Compound; Space group; System; Functional; Remark; Result; experimental value
ScInGa₂O₆; R3, #146; ordering with R3 symmetry, 50% of pairs unlike; PBEsol; -; mean electron effective mass 0.30 m_e; -
FeCo₆Pt; P4/mmm, #123; under biaxial strain of +1.5% in the (110) plane, other dimensions fixed; PBE; -; "density of states within about 0.2 eV of the Fermi level 1.157 states/eV per atom; spin polarisation near the Fermi level -70.76 %; largest spin moment on one atom 2.607 μB"; -
TiMoN₂; P-3m1, #164; ordering with P-3m1 symmetry, 25% of pairs unlike; MACE-MPA-0 (machine-learned potential); -; volume 10 Å³/atom; -
ordered Mg₀.₅Zn₀.₅Se; P3m1, #156; (0001) biaxial strain, ε = -1.6%; PBEsol; without LO-TO splitting; highest zone-center phonon frequency 297 cm-1; -
rutile SnO2; P42/mnm; -3% uniaxial strain along [001]; PET-OMat-S (machine-learned potential); without LO-TO splitting; highest zone-center phonon frequency 713 cm-1; unstrained SnO2 (P42/mnm): highest zone-centre phonon 781 cm⁻¹ (Raman)
Zn₄InGaO₇; P6₃/mmc, #194; (0001) biaxial strain, ε = +1.2%; PBE; -; "energy relative to the unstrained cell 2.546 meV/atom; mean in-plane stress, positive in tension 2.763 GPa"; -
Ba2TiPbO6; Amm2; +1.5% biaxial strain in the (001) plane; PBE; -; calculated smallest direct gap 0.939 eV; -
SbNbBi2I2; P-6m2; -; PBE+D3(BJ); -; formation energy 0.0 eV/atom; -
PbSrCrBiSe₆; F-43m, #216; -; PBE; -; net magnetic moment 0.3 μB/atom; -
ordered GeS₀.₆Se₁.₄; P3m1, #156; at the lattice parameters of Sn₅S₃Se₇; optB88-vdW; -; density of states within about 0.4 eV of the Fermi level 0.501 states/eV per atom; -
Ir₂Au₂Ga₃Sn₃; Pm, #6; -; PBE; doubtful: it includes the strain energy of another functional's geometry; formation energy -0.1 eV/atom; -
TaSiC₂; P3m1, #156; -; PBEsol; -; formation energy 0.0 eV/atom; -
ordered Cs₀.₅Li₀.₅PbCl₃; P4/mmm, #123; P = 1.5 GPa; PBE; -; volume 35 Å³/atom; -
LiCoHfO₄; Imma, #74; -; PBE+U; -; largest spin moment on one atom 0.000 μB; -
ordered W₀.₅Mo₀.₅SSe; P-6m2, #187; +2% [1-100] uniaxial strain, lateral dimensions fixed; GFN1-xTB (tight binding); without LO-TO splitting; highest zone-center phonon frequency 429 cm-1; -
cubic potassium bismuthide; -; -; LDA; -; lowest optical phonon at the zone centre (negative if imaginary) 59.88 cm⁻¹; -
SiO2; P6222; +2% biaxial strain in the (0001) plane, other dimensions held; PBE; -; calculated smallest direct gap 5.557 eV; unstrained SiO2 (P42/mnm): optical gap 8.75 eV (single crystal, 290 K, optical absorption threshold)
NbMo2CN2; P-6m2; -; PBEsol; -; "density 8.797 g/cm³; mean distance to the nearest neighbour 2.179 Å; lattice constant a 2.895 Å; lattice constant c 8.446 Å; mean distance from the Mo site to its 6 nearest neighbours 2.174 Å"; -
ordered In₀.₅Ga₁.₅NAs; Pm, #6; -; MACE-MPA-0 (machine-learned potential); -; volume 18 Å³/atom; -
SrSnS₃; R3m, #160; -; PBE; -; hole mass (harmonic mean over directions) 1.276 m_e; -
Co₂Cu₃Al₃; P-6m2, #187; -; PBE; -; net magnetic moment 0.0 μB/atom; -
lithium orthovanadate (Li₃VO₄); Pmn2₁, #31; [010] axis strained uniaxially by -1.6%; r²SCANh; -; calculated smallest direct gap 5.292 eV; unstrained Li3VO4 (Pmn21): optical gap 3.87 eV (single crystal, UV-visible transmission edge)
PtCuGe₂; Pnnm, #58; -; PBEsol; -; formation energy -0.3 eV/atom; -
TiSi₂O₆; C222, #21; (100) biaxial strain, ε = +1.2%; LDA; -; "energy relative to the unstrained cell 2.068 meV/atom; mean in-plane stress, positive in tension 1.940 GPa"; -